r2SCAN meta-GGA gives Sn2GeSiO8 [Cmm2] a mean atomic volume of 10 Å^3/atom.

HSE06 hybrid DFT predicts that Nb$_{3}$As [Pm$\bar{3}$n] has a mean atomic volume of 17 Å^3/atom. In the lab, Nb3As (P42/n) shows a volume of 17.22 Å³/atom (diffraction).

EAM (force field) gives L12 TiPt$_{3}$ [Pm$\bar{3}$m] a mean atomic volume of 15 Å^3/atom. In experiments on it, the volume is 14.80 Å³/atom (diffraction).

HSE06 hybrid DFT predicts that La$_{3}$ScS [Pm$\bar{3}$m] has a mean atomic volume of 34 Å^3/atom.

DFT (PBEsol) gives PbCd2SeTe2 [Cm] a mean atomic volume of 35 Å^3/atom.

r2SCAN meta-GGA gives BaB$_{2}$ZrO$_{6}$ [R$\bar{3}$] a mean atomic volume of 13 Å^3/atom. In experiments on BaB2ZrO6 (R3c), the volume is 13.07 Å³/atom (diffraction).

MS-B86bl predicts that CaCd$_{5}$ [P6/mmm] has a mean atomic volume of 24 Å^3/atom.

MACE-MPA-0 (machine-learned potential) gives Zr$_{2}$CrZn$_{3}$ [R$\bar{3}$m] a mean atomic volume of 17 Å^3/atom.

DFT (PBEsol) predicts that Hf$_{3}$Nb$_{5}$Ru$_{4}$ [I4/mmm] has a mean atomic volume of 17 Å^3/atom.

OFR2 predicts that InSnSb$_{2}$ [R$\bar{3}$m] has a mean atomic volume of 28 Å^3/atom.

DFT (PBEsol) gives Mg$_{4}$Te$_{3}$Se [Pm$\bar{3}$m] a mean atomic volume of 24 Å^3/atom.

WC predicts that Ge$_{5}$Sn [P3m1] has a mean atomic volume of 25 Å^3/atom.